Computed values

PBE+D3(BJ) gives GeSSe (C2/m) an average volume per atom of 20.8 Å3/atom.
optB88-vdW gives PtTe (R-3m) (biaxially strained by -3.6% in the (10-10) plane) an average volume per atom of 23.4 Å3/atom. Measurements on unstrained PtTe (R-3m) find a volume of 22.65 Å³/atom (diffraction).
GGA-PBEsol gives CsAlSiO4 (P63) an average volume per atom of 16.1 Å3/atom. Measurements on CsAlSiO4 (Pna21) find a volume of 16.22 Å³/atom (diffraction).
PBE+D3+SOC predicts that InGaPSb (Pmm2) (+2.4% biaxial strain in the (100) plane) has an average volume per atom of 28.8 Å3/atom.
PW91 predicts that CoNi2Ge6 (I4/mmm) has an average volume per atom of 15.7 Å3/atom.
GGA-PBEsol predicts that SnGe9 (Imm2) (+1.6% uniaxial strain parallel to [001]) has an average volume per atom of 24.1 Å3/atom.
SevenNet-0 (machine-learned potential) predicts that hexagonal tungsten disilicide (P6422) has an average volume per atom of 13.7 Å3/atom. As measured, WSi2 (I4/mmm) has a volume of 13.48 Å³/atom (diffraction).
MACE-MPA-0 (machine-learned potential) gives MgCdTe2 (I-42d) an average volume per atom of 35.7 Å3/atom.
GGA-PBEsol gives HfZr3N4 (P-3m1) (at 12 GPa) an average volume per atom of 11.2 Å3/atom.
PET-OMat-S (machine-learned potential) predicts that PdNiSn2 (Pmn21) has an average volume per atom of 18.5 Å3/atom.
LDA gives PbZnTiS4 (R3m) an average volume per atom of 21.3 Å3/atom.
GGA-PBE gives tetragonal PbTiO3 (P4mm) (remark: doubtful: it relaxed to a cell whose proportions differ from the given one's by over 8%) an average volume per atom of 14.1 Å3/atom. Measurements on PbTiO3 (P4mm) find a volume of 12.62 Å³/atom (298 K, diffraction).